Simulation summary

formula, symmetry, system, method, remark, result, observed
Mg₃STe₂, "Imm2, No. 44", -, LDA, -, CBM effective mass 0.20 m_0, -
NbPt₂, "I4/mmm, No. 139", -, LDA, -, atomic volume 16 Å^3/atom, NbPt2 (Immm): volume 15.60 Å³/atom (diffraction)
HgBiOTe, "Cmme, No. 67", under 1.5 GPa pressure, HSE06, -, lowest Γ-point phonon frequency excluding acoustic modes (imaginary reported as negative) -95.93 cm^-1, -
Mg₂Al₂S₃Te₂, "P3̄m1, No. 164", -, HSE06+BSE, -, n(589 nm) with excitonic effects 2.719, -
MgHg₄S₄Se, "R3m, No. 160", -1.6% (0001) biaxial strain, PBEsol, -, lowest Γ-point phonon frequency excluding acoustic modes (imaginary reported as negative) 18.59 cm^-1, -
In3AlAs2Sb2, P3m1, -, HSE12+SOC, doubtful: so small a gap may close between the k-points, calculated band gap Eg 0.0 eV, -
LaAsO₃, "R3m, No. 160", -, SevenNet-0+D3(BJ) (machine-learned potential), -, lowest Γ-point phonon frequency excluding acoustic modes (imaginary reported as negative) 87.32 cm^-1, -
LaBiIn₂O₆, "Imm2, No. 44", -, HSE06, -, calculated minimum direct band gap 4.125 eV, -